Calculations on WSiC2 [P3m1] with DFT-r2SCAN yield a volume of 11.7 Å³/atom.

With DFT-PBE, we obtain for the (112̄0) face of NiSnAs₂ [R3m, no. 160] (thickness t = 6.0 Å) an electron affinity of 4.46 eV.

With DFT-PBEsol, we obtain for AuGa₂ [Fm3̄m, no. 225] a volume of 18.8 Å³/atom. Experiment gives it a volume of 18.57 Å³/atom (diffraction).

Calculations on the (001) face of zirconium diarsenide (ZrAs₂) [Pnma, no. 62] (thickness t = 18.2 Å) with DFT (LDA) yield a work function of 4.54 eV.

With RPBE, we obtain for SiGeO4 [P21/c] (remark: doubtful: it includes the strain energy of another functional's geometry) an energy of formation of -1.53 eV/atom.

Calculations on Ba₂Mg [I4/mcm, no. 140] with MACE-MPA-0 (machine-learned potential) yield an elastic constant C44 of 4.90 GPa.

Calculations on the (110) face of B2 PdAl [Pm3̄m, no. 221] (thickness t = 4.4 Å) with RPBE yield a work function of 4.66 eV.

Calculations on Na_Mg× in Na₂MgZnAs₂ [P4̄m2, no. 115] (in-plane strain: -2% biaxial, plane: (001), cell size: 24 atoms, μ_i = μ_i(pure element)) with PET-OMat-S (machine-learned potential) yield a defect formation energy of 1.18 eV.

With DFT-PBEsol, we obtain for the (100) face of zirconium diselenide (ZrSe₂) [P2₁/c, no. 14] (thickness t = 12.8 Å) a surface energy of 0.51 J/m2.

With WC, we obtain for the (112̄0) face of cadmium germanium nitride (CdGeN₂) [P3m1, no. 156] (thickness t = 6.6 Å) an ionization energy of 5.14 eV.

Calculations on the (11-20) surface of CdZnSe2 [R3m] (4.1 Å film) with HSE06@PBE yield a calculated band gap of 3.00 eV. As measured, bulk CdZnSe2 (alloy, F-43m) has a band gap of 2.1 eV (experimental value quoted from Adachi's 2009 compilation).

Calculations on Cu_Hf in hafnia (HfO₂) [P4₂/nmc, no. 137] (1/8 substitution) with WC yield a net spin moment of the cell of 3 μB and a largest spin moment on one atom of 0.936 μB.

Calculations on a freestanding sheet of W₂MoS₆ [Cm, no. 8] (1L) with HSE06@PBE yield a calculated band gap of 2.29 eV.

Calculations on W₆CoIr [Pm3̄, no. 200] with PET-OMat-S (machine-learned potential) yield a bulk modulus of 280 GPa.

Calculations on Mg₅ZnO₆ [Cm, no. 8] with DFT-HSE06 yield a calculated widest gap near the Fermi level of 4.399 eV and a calculated gap between filled and empty levels of 4.399 eV.

Calculations on ordered Mg₀.₅Zn₀.₅O [Cmmm, no. 65] with revTPSS yield a volume of 12.5 Å³/atom.

With DFT-PBE, we obtain for V_Mg× in Li₃Mg₂ [P1̄, no. 2] (lithium-rich, 35 atoms/cell) a defect formation energy of 0.63 eV.

With DFT-PBEsol, we obtain for Ga substituting for Si (site 6 of 9) in GeSi3 [Cm] (1 in 18) a substitution energy of 0.45 eV.

With DFT-PBE, we obtain for the (112̄0) face of Hg₂ZnS₂Se [P3m1, no. 156] (thickness t = 6.2 Å) a mean distance to the nearest neighbour of 2.448 Å, a distance between the film's outermost nuclei of 4.794 Å and a shortest distance between two atoms of 2.310 Å.

Calculations on the (100) surface of CoPdGe [P4/nmm] (5.4 Å film) with DFT-r2SCAN yield a net moment of 0.49 μB/atom.

With DFT-PBE, we obtain for the (010) face of NbWGe₂Si₂ [Amm2, no. 38] (thickness t = 4.7 Å) a work function of 4.44 eV.

With PBE+D3(BJ), we obtain for VPt₂Se₆ [C2/m, no. 12] (remark: doubtful: the cell's symmetry or starting geometry may have kept it from a lower structure) a mean distance to the nearest neighbour of 2.515 Å.

Calculations on SnBiSbTe₄ [R3m, no. 160] with vdW-DF-C09 yield a calculated widest gap near the Fermi level of 0.261 eV and a calculated gap between filled and empty levels of 0.261 eV.

With DFT-r2SCAN, we obtain for Ti substituting for Sc in ScOs2 [P63/mmc] (1 in 12) a density of states within about 0.4 eV of the Fermi level of 0.860 states/eV per atom.

Calculations on MgZn₅O₆ [P31m, no. 157] with DFT-PBE yield a calculated band gap of 1.19 eV.

With DFT-PBEsol, we obtain for the (110) face of Mn₂CoNi [P4/mmm, no. 123] (thickness t = 6.1 Å) a mean distance to the nearest neighbour of 2.398 Å, a distance between the film's outermost nuclei of 4.085 Å and a shortest distance between two atoms of 2.320 Å.

Calculations on the (110) face of CaC2-type lanthanum dicarbide (thickness t = 8.4 Å) with DFT-PBE yield a surface energy of 0.53 J/m2.

Calculations on the (010) surface of AgAlSeTe [Cc] (8.8 Å film) with DFT-PBE yield an electron affinity of 3.78 eV.

With PW91, we obtain for rock-salt AgCl [Fm-3m] a calculated band gap of 0.90 eV. Experiment gives AgCl (Fm-3m) a band gap of 3.28 eV.

Calculations on Ni4GeSi3 [Amm2] with DFT (LDA) yield a density of states within about 0.4 eV of the Fermi level of 0.301 states/eV per atom.

Calculations on ordered MoAs₀.₅P₁.₅ [Cm, no. 8] with PET-MAD-S 1.6 (machine-learned potential) yield an energy of mixing from MoP2 and MoAs2 in the C2/m structure of 28.20 meV/atom.

With DFT-r2SCAN, we obtain for the (110) face of ferroelectric sodium nitrite (thickness t = 15.2 Å) an ionization energy of 5.99 eV.